Simulation summary

## LiNbO3-type nickel titanate
r2SCAN+U results
calculated direct band gap: 3.11 eV

## Sr5Al5Si3H2 [R3m]
anisotropic Eliashberg theory in r2SCAN results
T$_{c}$ (anisotropic Eliashberg, r2SCAN): 1.6 K

## Ba-Sn compound Ba$_{4}$Sn$_{3}$ [I$\bar{4}$3d, cubic]
a learned potential, at 300 K with vibrations, on a structure that the potential relaxed and DFT didn't results
volume at 300 K from a machine-learned potential including vibrational effects: 41.22 Å³/atom

## magnesium tungstate [C2, monoclinic]
DFT-r2SCAN results
calculated density: 5.92 g/cm3
formation energy ΔE$_{cp}$ relative to the most competing phases: 36 meV per atom
cohesive energy per atom: 6.13 eV atom⁻¹
experimental value: MgWO4 (P2/c): density = 6.89 g/cm³

## Ba2ScPaO6 [Fm-3m, No. 225]
r2SCAN+rVV10 results
magnetic moment per atom: 0.0 μB/atom

## Ca5MgP4 [Pm]
r2SCAN+rVV10 results
calculated density: 2.28 g/cm3
formation energy ΔE$_{cp}$ relative to the most competing phases: 23 meV per atom
cohesive energy per atom: 3.98 eV atom⁻¹

## AgCdTaS$_{4}$ (silver cadmium tantalum sulfide) [I222, orthorhombic]
r2SCAN+rVV10 results
calculated direct band gap: 2.35 eV

## thallium monosulfide [I4/mcm, tetragonal]
DFT-PBE results
calculated density: 7.04 g/cm3
formation energy ΔE$_{cp}$ relative to the most competing phases: 53 meV per atom
cohesive energy per atom: 2.74 eV atom⁻¹
experimental value: density = 7.61 g/cm³ (tetragonal)

## BiInO3 [R3c]
DFT-r2SCAN results
calculated density: 8.52 g/cm3
formation energy ΔE$_{cp}$ relative to the most competing phases: 31 meV per atom
cohesive energy per atom: 4.18 eV atom⁻¹

## BiCdSe$_{2}$I [C2/m, monoclinic]
DFT-HSE06 results
calculated E$_{g}$: 2.0 eV

## GdCo3B2 [P6/mmm]
DFT-r2SCAN results
remark: the magnetic order is undecided
unsigned degree of spin polarisation at E$_{F}$: 15 %

## SrSbF [P4/nmm, tetragonal]
DFT-r2SCAN results
width of the hyperbolic energy window: 2.58 eV
CIE 1976 a,b chroma: 15
lightness index L*: 84
CIELAB red–green component: -4
CIE b*: 14
smallest eigenvalue of the plasma frequency tensor: 0.48 eV

## ReO2 [P4/mmm]
DFT-r2SCAN results
average volume per atom: 11 Å³/atom
experimental value: ReO2 (Pbcn): volume = 10.41 Å³/atom (diffraction)

## K$_{2}$MgSnI$_{6}$ (potassium magnesium tin iodide) [R3, rhombohedral]
r2SCAN+rVV10 results
calculated density: 3.88 g/cm3
cohesive energy per atom: 2.74 eV atom⁻¹

## tetragonal Sr$_{2}$MgTeO$_{6}$
DFT-HSE06 results
calculated direct band gap: 4.73 eV
calculated density: 5.66 g/cm3
formation energy ΔE$_{cp}$ relative to the most competing phases: -51 meV per atom

## Hg-Tl compound Hg$_{3}$Tl [Pm$\bar{3}$m, cubic]
DFT-r2SCAN results
calculated density: 12.21 g/cm3
formation energy ΔE$_{cp}$ relative to the most competing phases: -8 meV per atom
total DOS at the Fermi energy: 0.28 per eV per atom

## K$_{2}$Na$_{2}$CdP$_{2}$ (potassium sodium cadmium phosphide) [R$\bar{3}$m, rhombohedral]
r2SCAN+rVV10 results
average volume per atom: 31 Å³/atom

## BiAlF6 [Fm-3m]
DFT-r2SCAN results
average volume per atom: 17 Å³/atom

## K2Ti2O5 [C2/m]
an independent-particle absorption spectrum (r2SCAN, shifted to HSE06's gap) results
photon energy at α = 1 × 10⁴ cm⁻¹: 5.10 eV
high-frequency dielectric constant ε$_{∞}$ in the independent-particle approximation: 3.34
Abbe's number: 32.5
polarization anisotropy of the absorption onset: 0.59 eV
optical absorption coefficient α at 240 nm: 1.80 per μm
calculated energy of the absorption threshold above the fundamental gap: 0.05 eV

## Na2CdSiS4 [I-4]
DFT-r2SCAN results
high-frequency dielectric constant ε$_{∞}$ (r2SCAN): 3.98

## cesium dichlorobromide [Pnma, orthorhombic]
evGW0 from r2SCAN results
minimum vertical QP gap in eigenvalue-only self-consistent GW with fixed W (evGW0): 5.92 eV

## Ti2TcB4 [Imm2, No. 44]
DFT-r2SCAN results
lowest principal value of ρ$_{e}$-ph at 300 K from the r2SCAN functional: 25.23 uOhm cm
ratio of the largest to the smallest principal resistivity calculated with r2SCAN: 1.31
Ziman resistivity ρ$_{e}$-ph at T = 77 K (r²SCAN): 2.98 uOhm cm
temperature coefficient of resistivity (TCR) due to electron-phonon scattering at 300 K, calculated with r2SCAN: 0.428 % per K
electron mean free time in the Drude model at 300 K: 10.6 fs
ħω_p (r²SCAN): 3.98 eV

## D022 VPt$_{3}$
DFT-r2SCAN results
average volume per atom: 15 Å³/atom
experimental value: volume = 14.36 Å³/atom (diffraction)

## ScAu2Al [Fm-3m]
DFT-PBEsol results
ω$_{ln}$: 4.9 meV
intrinsic London penetration depth: 48 nm
clean-limit coherence length: 87 nm
Fermi-surface variation of the superconducting energy gap Δ: 47 %
λ × mean-squared phonon energy: 118 meV²